Simulation summary

Within HSE06 hybrid DFT, MnCu2SiS4 (Pmn21) is found to have a lattice constant a of 7.552 Å, a unit cell dimension b of 6.454 Å, a lattice parameter c of 6.199 Å, a density of 3.719 g/cm^3 and an average distance from each atom to its closest neighbor of 2.218 Å. In the lab, it shows a = 7.526, b = 6.424, c = 6.182 Å (2 K, neutron powder diffraction, on the paper's own axes) and a density of 3.74 g/cm³ (orthorhombic, calculated from X-ray cell).
Cd3ZnS3Te (#156) was studied in r2SCAN meta-GGA, where its lattice constant a equals 4.177 Å, its lattice parameter c equals 13.83 Å, its density equals 4.979 g/cm^3, its average distance from each atom to its closest neighbor equals 2.508 Å, its minimum first-shell distance around Zn equals 2.328 Å and its longest Zn–X distance (X = first-shell neighbor) equals 2.490 Å.
InAl3P2Sb2 (#35) was studied in HSE06 hybrid DFT, where its lattice constant a equals 8.321 Å, its unit cell dimension b equals 8.382 Å, its lattice parameter c equals 5.928 Å, its density equals 4.027 g/cm^3, its average distance from each atom to its closest neighbor equals 2.500 Å and its mean nearest-neighbour (NN) distance of antimony for a coordination number of 4 equals 2.657 Å.
ZrNbV4 (F-43m) (-1% uniaxial strain along [111]) was studied in r2SCAN meta-GGA, where its lattice constant a equals 7.227 Å, its density equals 6.828 g/cm^3, its average distance from each atom to its closest neighbor equals 2.682 Å, its minimum first-shell distance around V equals 2.535 Å, its longest V–X distance (X = first-shell neighbor) equals 2.572 Å and its average transverse strain equals 0.515 %.
Within r2SCAN meta-GGA, CuInAl4O8 (#216) is found to have a lattice constant a of 8.219 Å, a density of 4.956 g/cm^3, an average distance from each atom to its closest neighbor of 1.930 Å and a mean nearest-neighbour (NN) distance of aluminum for a coordination number of 6 of 1.924 Å.
Within HSE06 hybrid DFT, Sc2Se3 (#167) is found to have a lattice constant a of 6.751 Å, a lattice parameter c of 18.43 Å, a density of 4.477 g/cm^3, an average distance from each atom to its closest neighbor of 2.683 Å and a mean nearest-neighbour (NN) distance of selenium for a coordination number of 4 of 2.705 Å. Experimentally, Sc2Se3 (Sc2S3 type, orthorhombic, Fddd) has a density of 4.55 g/cm³ (298 K).
MgZrN2 (#166) (-2% (0001) biaxial strain) was studied in r2SCAN meta-GGA, where its lattice constant a equals 3.148 Å, its lattice parameter c equals 15.48 Å, its density equals 5.381 g/cm^3, its average distance from each atom to its closest neighbor equals 2.216 Å, its minimum first-shell distance around Mg equals 2.256 Å and its longest Mg–X distance (X = first-shell neighbor) equals 2.256 Å.
Ag2HgSiS4 (#31) was studied in r2SCAN meta-GGA, where its lattice constant a equals 7.665 Å, its unit cell dimension b equals 7.040 Å, its lattice parameter c equals 6.636 Å, its density equals 5.311 g/cm^3 and its average distance from each atom to its closest neighbor equals 2.283 Å.
TiTa2Cr (#123) was studied in r2SCAN meta-GGA, where its lattice constant a equals 3.109 Å, its lattice parameter c equals 6.665 Å, its density equals 11.90 g/cm^3 and its average distance from each atom to its closest neighbor equals 2.711 Å.
Nb4Se3S (P-6m2) was studied in r2SCAN meta-GGA, where its lattice constant a equals 6.828 Å, its lattice parameter c equals 3.456 Å, its density equals 7.623 g/cm^3, its average distance from each atom to its closest neighbor equals 2.552 Å, its minimum first-shell distance around Se equals 2.641 Å and its longest Se–X distance (X = first-shell neighbor) equals 2.702 Å.
half-Heusler VCoSb (2.5 GPa) was studied in r2SCAN meta-GGA (remark: doubtful), where its lattice constant a equals 5.775 Å, its density equals 7.987 g/cm^3, its average distance from each atom to its closest neighbor equals 2.501 Å and its Co-site bond length averaged over the 8 nearest neighbours equals 2.501 Å. Measurements on VCoSb (F-43m) at ambient pressure find a = 5.772 Å (polycrystal, 93.01% dense, X-ray diffraction).
Pd2CuSn4 (#166) (4 GPa) was studied in r2SCAN meta-GGA, where its lattice constant a equals 4.244 Å, its lattice parameter c equals 26.91 Å, its density equals 8.915 g/cm^3, its average distance from each atom to its closest neighbor equals 2.638 Å, its minimum first-shell distance around Sn equals 2.655 Å and its longest Sn–X distance (X = first-shell neighbor) equals 3.408 Å.
Within r2SCAN meta-GGA, PdAg5 (#10) is found to have a lattice constant a of 4.083 Å, a unit cell dimension b of 4.073 Å, a lattice parameter c of 6.402 Å, a density of 10.63 g/cm^3, an average distance from each atom to its closest neighbor of 2.855 Å and a mean nearest-neighbour (NN) distance of palladium for a coordination number of 12 of 2.866 Å.
CdHgBe2Te4 (#156) was studied in r2SCAN meta-GGA, where its lattice constant a equals 4.278 Å, its lattice parameter c equals 14.50 Å, its density equals 6.080 g/cm^3 and its average distance from each atom to its closest neighbor equals 2.584 Å.
Si (C2/m) (+1% uniaxial strain along [100]) was studied in r2SCAN meta-GGA, where its lattice constant a equals 13.97 Å, its unit cell dimension b equals 3.841 Å, its lattice parameter c equals 6.316 Å, its density equals 2.218 g/cm^3, its average distance from each atom to its closest neighbor equals 2.340 Å and its minimum first-shell distance around Si equals 2.313 Å. In the lab, unstrained Si (diamond type, Fd-3m) shows a density of 2.33 g/cm³.
Within HSE06 hybrid DFT, Cd3HgSe4 (#160) is found to have a lattice constant a of 4.352 Å, a lattice parameter c of 42.60 Å, a density of 6.087 g/cm^3 and an average distance from each atom to its closest neighbor of 2.663 Å.
Within r2SCAN meta-GGA, Sn2Si3 (#44) (3 GPa) is found to have a lattice constant a of 4.083 Å, a unit cell dimension b of 4.122 Å, a lattice parameter c of 29.19 Å, a density of 4.349 g/cm^3, an average distance from each atom to its closest neighbor of 2.483 Å and a minimum first-shell distance around Si of 2.390 Å.
Zn4SSeTe2 (#156) was studied in r2SCAN meta-GGA, where its lattice constant a equals 4.124 Å, its lattice parameter c equals 13.47 Å, its density equals 5.255 g/cm^3 and its average distance from each atom to its closest neighbor equals 2.473 Å.
Cd2Ga2O5 (#160) was studied in r2SCAN meta-GGA, where its lattice constant a equals 3.274 Å, its lattice parameter c equals 36.42 Å, its density equals 6.548 g/cm^3 and its average distance from each atom to its closest neighbor equals 2.031 Å.
Within DFT (PBEsol), GeTa3C3Sn (Amm2) is found to have a lattice constant a of 3.400 Å, a unit cell dimension b of 7.405 Å, a lattice parameter c of 10.53 Å, a density of 9.650 g/cm^3 and an average distance from each atom to its closest neighbor of 2.153 Å.
Within r2SCAN meta-GGA, AgNiTe2 (#166) is found to have a lattice constant a of 3.815 Å, a lattice parameter c of 20.67 Å, a density of 8.065 g/cm^3 and an average distance from each atom to its closest neighbor of 2.713 Å.
LaScIn2O6 (#148) (ε_[11-20] = +0.8%, uniaxial) was studied in r2SCAN meta-GGA, where its lattice constant a equals 5.529 Å, its lattice parameter c equals 17.13 Å, its density equals 5.568 g/cm^3, its average distance from each atom to its closest neighbor equals 2.152 Å, its minimum first-shell distance around In equals 2.114 Å and its longest In–X distance (X = first-shell neighbor) equals 2.313 Å.
Within r2SCAN meta-GGA, Ca2H3Br (P-3m1) is found to have a lattice constant a of 3.893 Å, a lattice parameter c of 6.855 Å, a density of 3.009 g/cm^3, an average distance from each atom to its closest neighbor of 2.439 Å and a mean nearest-neighbour (NN) distance of bromine for a coordination number of 14 of 3.237 Å. As measured, it has a = 3.914, c = 6.97 Å (cell quoted from ICSD entry 420928).
Mg2CdZn2S5 (#119) was studied in r2SCAN meta-GGA, where its lattice constant a equals 3.945 Å, its lattice parameter c equals 28.12 Å, its density equals 3.430 g/cm^3 and its average distance from each atom to its closest neighbor equals 2.406 Å.